Simulation summary

GW (G0W0@PBE) predicts that rocksalt BaO has a calculated band gap of 3.2 eV. Measurements on it find a band gap of 3.8 eV.

HSE06@PBE predicts that ilmenite-type LiNbO₃ [R3̄] (-2.25% isotropic strain within the (0001) plane) has a calculated band gap of 5.8 eV. In the lab, unstrained LiNbO3 (R3c) shows a band gap of 4.19 eV (ultraviolet reflectivity).

DFT-HSE06 predicts that brucite-type MnH₂O₂ (remark: not the ground state) has a calculated band gap of 2.8 eV.

DFT-PBEsol gives IrCoAl₂ [P4/mmm] (+2% uniaxial deformation along [110], cell otherwise fixed) a calculated band gap of 0.0 eV.

DFT-HSE06 predicts that HgZnSeTe [P3m1] has a calculated band gap of 0.5 eV.

DFT-PBEsol predicts that CaPd₂Si₂ [I4/mmm] has a calculated band gap of 0.0 eV.

GW (G0W0@PBE) gives h-BN [P6₃/mmc] (+2% uniaxial deformation along [112̄0], cell otherwise fixed) a calculated band gap of 5.0 eV. When unstrained BN (hexagonal, P63/mmc) is measured, the band gap is 6.4 eV (approximate).

HSE06@PBE gives YNbO4 [P2/c] (-1.5% biaxial strain in the (010) plane) a calculated band gap of 5.4 eV. As measured, unstrained YNbO4 (C2/c) has a band gap of 4.1 eV (powder, absorption edge and luminescence excitation).

WC gives SrZrNi₂Ga₂ [Imm2] (external pressure of 0.5 GPa) a calculated band gap of 0.0 eV.

PBE+D3 predicts that 2H-GaS (-0.8% isotropic strain within the (0001) plane) has a calculated band gap of 1.6 eV. As measured, unstrained GaS (P63/mmc) has a band gap of 2.5 eV.

LAK gives LaRh2As2 [P4/nmm] (+0.75% biaxial strain in the (001) plane) a calculated band gap of 0.0 eV. Measurements on unstrained LaRh2As2 (tetragonal CaBe2Ge2-type, P4/nmm) find a band gap of 0 eV (metallic, no gap).

vdW-DF-cx predicts that HfO₂ [Pca2₁] (external pressure of 9 GPa) has a calculated band gap of 4.4 eV. Experiment gives HfO2 (monoclinic, P21/c) at ambient pressure a band gap of 5.7 eV.